crystal, symmetry, case, measured, method, remark, computed direct band gap [eV]
tin platinum sulfide SnPtS₄, "P4̄m2, no. 115", +1% uniaxial strain along [001], -, r2SCANh, -, 2.436
ZnGaNO, "Pca2₁, no. 29", +3% uniaxial strain along [100], -, DSH, -, 3.019
SF₆, "Im3̄m, no. 229", at 6 GPa, -, RS-DDH, -, 13.26
chalcopyrite CdSiP₂, -, "+1.5% biaxial strain in the (001) plane, other dimensions held", "unstrained CdSiP2 (chalcopyrite, I-42d): smallest direct gap = 2.71 eV (90 K, thermoreflectance)", RS-DDH, -, 1.924
barium aluminum gallium oxide BaAl₂Ga₂O₇, "P6₃/m, no. 176", at 6 GPa, -, DFT (LDA), -, 4.254
gamma-N, -, -, "N2 (Pa-3): optical gap = 8.5 eV (film, 6 K, VUV absorption)", r2SCAN50, -, 13.39
ScSnIO₆, "P312, no. 149", -, -, DFT-r2SCAN, doubtful: two programs disagree under PBEsol, 1.653
lead hafnium zirconium oxide Pb₂HfZrO₆, "P4/mmm, no. 123", on the lattice of Pb2HfTiO6, -, DFT-r2SCAN, -, 2.858